formula & space group & system & method & remark & highest zone-center phonon [cm⁻¹] & experimental value \\
\hline
AlNi$_4$Ti$_2$Zn & P-3m1 & - & SevenNet-0 (machine-learned potential) & without LO-TO splitting & 332 & - \\
Ba$_2$CoNiSb$_2$ & P-6m2 & - & HSE06 & doubtful; without LO-TO splitting & 223 & - \\
ordered HgS$_{0.75}$Se$_{0.25}$ & P3m1 & - & Stillinger-Weber (force field) & without LO-TO splitting & 345 & - \\
Np & P4/nmm & +3% (001) biaxial strain, out-of-plane dimension fixed & r2SCAN & without LO-TO splitting & 128 & - \\
HfMn$_2$Sb$_2$ & I4/mmm & - & PBEsol & without LO-TO splitting & 262 & - \\
AgCd$_2$GaTe$_4$ & Pm & - & PET-MAD-S 1.6 (machine-learned potential) & without LO-TO splitting & 205 & - \\
Se$_4$SnTa$_2$ & Imm2 & - & SevenNet-0 (machine-learned potential) & without LO-TO splitting & 235 & - \\
PbTe$_2$Zn & P3m1 & - & PET-OMat-S (machine-learned potential) & without LO-TO splitting & 168 & - \\
NPbScTi & P-3m1 & - & HSE06 & without LO-TO splitting & 552 & - \\
Zr3TaGa2C2 & P-3m1 & - & PET-OMat-S (machine-learned potential) & without LO-TO splitting & 604 & - \\
CoRuSc$_4$ & P4/mmm & - & SevenNet-0 (machine-learned potential) & without LO-TO splitting & 258 & - \\
LiAlW2O8 & P-3m1 & - & PBEsol & without LO-TO splitting & 1016 & - \\
Ba$_3$O$_6$PbSr$_2$ & C2 & - & MACE-MPA-0+D3(BJ) (machine-learned potential) & without LO-TO splitting & 387 & - \\
HfO$_4$W & P2$_1$3 & - & PET-OMat-S (machine-learned potential) & without LO-TO splitting & 777 & - \\
CoSi$_2$TaZr & I-4m2 & - & PBEsol & without LO-TO splitting & 518 & - \\
Al$_5$IrTi$_4$ & P4/mmm & - & HSE06 & without LO-TO splitting & 386 & - \\
wurtzite TeZn & - & - & MACE-MPA-0 (machine-learned potential) & without LO-TO splitting & 167 & TeZn (zinc blende, F-43m): highest zone-centre phonon 177 cm⁻¹ (single crystal, 300 K, off-resonance Raman) \\
O$_4$SbV & Cmc2$_1$ & - & PET-OMAD-S (machine-learned potential) & without LO-TO splitting & 901 & - \\
AlCuO$_8$W$_2$ & P-3m1 & - & MACE-MPA-0 (machine-learned potential) & without LO-TO splitting & 938 & - \\
CsF$_2$Tl & Amm2 & - & optB88-vdW & doubtful: it relaxed to a cell whose proportions differ from the given one's by over 8%; without LO-TO splitting & 220 & - \\
FeMnPtTi & Pmmm & - & PBEsol & without LO-TO splitting & 285 & - \\
Co$_4$SnU & F-43m & - & MACE-MPA-0 (machine-learned potential) & without LO-TO splitting & 252 & - \\
ordered Mg$_{0.5}$Hg$_{0.5}$S$_{0.25}$Te$_{0.75}$ & R3m & - & SevenNet-l3i5 (machine-learned potential) & without LO-TO splitting & 318 & - \\
PbS$_3$Se$_2$Zn$_4$ & R3m & - & PBEsol & without LO-TO splitting & 331 & - \\
MgO$_3$V & Cmcm & - & MACE-MPA-0 (machine-learned potential) & without LO-TO splitting & 939 & - \\
CdMgSeTe & R3m & - & r2SCAN & without LO-TO splitting & 241 & - \\
CdI2-type HfS$_2$ & - & - & r2SCAN+D3(BJ) & without LO-TO splitting & 339 & highest zone-centre phonon 337.4 cm⁻¹ (1T, single crystal, 300 K, Raman scattering) \\
ZrRh6Al & P4/mmm & - & SevenNet-0 (machine-learned potential) & without LO-TO splitting & 206 & - \\
V8Nb & I4/mmm & - & MACE-MPA-0 (machine-learned potential) & without LO-TO splitting & 236 & - \\
C$_6$H$_{13}$ClN$_2$ & Cmc2$_1$ & at a pressure of 1 GPa & rVV10 & without LO-TO splitting & 3090 & - \\
Nb$_2$TaW$_6$ & C2/m & - & PET-OMat-S (machine-learned potential) & without LO-TO splitting & 250 & - \\
CuPd$_2$Pt & P4/mmm & - & PET-MAD-S 1.6 (machine-learned potential) & without LO-TO splitting & 227 & - \\